r²SCAN predicts that Bi at the W position (Bi_W) in ordered W0.5Mo0.5Te2 [P21/m, no. 11] (substituted fraction x = 1/4) has a density of states within about 0.4 eV of the Fermi level of 0.394 states/eV per atom.
GGA-PBEsol gives a free-standing 2D crystal of In5GaTe4Se2 an electron affinity of 3.99 eV.
r2SCAN+rVV10 gives ordered MgI1.75Br0.25 [P3m1, no. 156] (remark: doubtful: it includes the strain energy of another functional's geometry) an energy of formation of -1.53 eV per atom.
GGA-PBEsol gives a neutral Fe vacancy (V_Fe) in LaFeSi [P4/nmm, no. 129] (24-atom supercell) a density of states within about 0.4 eV of the Fermi level of 0.903 states/eV per atom.
r2SCAN+rVV10 gives Y4CaCdSe8 [F-43m, no. 216] a mean electron mass of 0.31 electron masses.
GGA-PBE gives Ge at the Ga position (Ge_Ga) in ordered CuIn0.5Ga0.5Se2 [I-4, no. 82] (substituted fraction x = 1/4) a substitution energy of 1.32 eV.
GGA-PBEsol predicts that a (11-20)-oriented surface of PdPtF6 [R-3, no. 148] (slab thickness = 7.9 Å) has an ionization potential of 7.81 eV.
LDA predicts that a (001)-oriented surface of CuP2 [P21/c, no. 14] (slab thickness = 13.7 Å) (remark: doubtful: the gap is so narrow that the bands may be crossed or inverted) has a theoretical band gap of 0.12 eV. In experiments on bulk CuP2 (P21/c), the band gap is 1.55 eV (optical absorption edge at room temperature).